DFT results

With r2SCAN+D3(BJ), we obtain for a free-standing 2D crystal of Hf$_{3}$Zr$_{2}$S$_{9}$Te in Cm (N = 2 layers) (remark: doubtful) an electron affinity of 5.1 eV.
With LDA, we obtain for the BaZrN$_{2}$(100) surface in P4/nmm (film 4.1 angstroms in thickness) an electron affinity of 1.7 eV.
With HISS, we obtain for a free-standing 2D crystal of In$_{3}$GaSe$_{3}$S in Pmc2$_{1}$ (number of layers: 1) (remark: doubtful) an electron affinity of 4.1 eV.
With r²SCAN, we obtain for the cadmium metastannate(010) surface in P2$_{1}$/m (film 6.5 angstroms in thickness) an electron affinity of 5.0 eV.
Calculations on the KNa$_{2}$P(010) surface in Pmmn (film 12.8 angstroms in thickness) with GGA-PBEsol yield an electron affinity of 2.3 eV.
Calculations on the (100) surface of Pb2HfRuO6 in I4/m (5.6 Å film) with HSEsol (remark: doubtful: the run may have ended in a false, metastable or unconverged electronic or spin state) yield an electron affinity of 3.8 eV.
With HSE06, we obtain for In substituting for W in a sheet of WMoS3Se (1 in 6) (remark: doubtful) an electron affinity of 5.3 eV.
With HSE06, we obtain for the lithium niobite(11$\bar{2}$0) surface in R3m (film 5.8 angstroms in thickness) an electron affinity of 2.5 eV.
Calculations on the (010) surface of imiterite (Ag$_{2}$HgS$_{2}$) in P2$_{1}$/c (film 11.8 angstroms in thickness) with r2SCAN+D3(BJ)-ATM yield an electron affinity of 4.7 eV.
Calculations on the S$_{\mathrm{Se}}$ defect in a sheet of Mg$_{2}$SeI$_{2}$ (1-in-7 replacement) with WC yield an electron affinity of 3.4 eV.
With WC, we obtain for the KCO$_{2}$H(100) surface in Cmcm (film 11.7 angstroms in thickness) an electron affinity of 2.5 eV.
Calculations on the Ca$_{2}$ZrSnS$_{6}$(010) surface in P2$_{1}$/c (film 7.0 angstroms in thickness) with GGA-PBEsol yield an electron affinity of 4.6 eV.
With r²SCAN, we obtain for the K$_{2}$Sn$_{3}$Te$_{5}$(010) surface in C2/m (film 9.0 angstroms in thickness) an electron affinity of 4.4 eV.
Calculations on the CdSiPAs(010) surface in Cc (film 8.1 angstroms in thickness) with PBEsol+D3 yield an electron affinity of 4.4 eV.
Calculations on a free-standing 2D crystal of stannous chloride in C2/m (N = 2 layers) with r2SCAN+rVV10 yield an electron affinity of 3.7 eV.
Calculations on the (001) surface of Cd3O2Cl2 in P21/c (11.9 Å film) with HSE06 yield an electron affinity of 4.3 eV.
Calculations on the Sn$_{3}$GeO$_{8}$(010) surface in Immm (film 9.9 angstroms in thickness) with HSEsol yield an electron affinity of 6.4 eV.
With r2SCAN+SOC, we obtain for the zinc telluride(100) surface in P4$_{2}$/mnm (film 14.8 angstroms in thickness) an electron affinity of 3.5 eV. In experiments on ZnTe (F-43m), the electron affinity is 3.53 eV.
Calculations on the Bi$_{\mathrm{Te}}$ defect in a sheet of WSTe (1-in-12 replacement) with HSE06 (remark: doubtful) yield an electron affinity of 4.5 eV.
With HSE06, we obtain for the (110) surface of NaCuC2 in P4/mmm (13.1 Å film) an electron affinity of 3.6 eV.
Calculations on the CuHgSI(010) surface in Pna2$_{1}$ (film 4.2 angstroms in thickness) with GAM yield an electron affinity of 3.7 eV.
Calculations on the Cd$_{2}$OSe(110) surface in I$\bar{4}$2d (film 3.9 angstroms in thickness) with HISS yield an electron affinity of 3.6 eV.
With HSE06@PBE, we obtain for a sheet of Sb2S3 an electron affinity of 3.9 eV.
Calculations on the In$_{4}$GaAs$_{4}$Sb(100) surface in I$\bar{4}$m2 (film 8.6 angstroms in thickness) with mBEEF yield an electron affinity of 4.2 eV.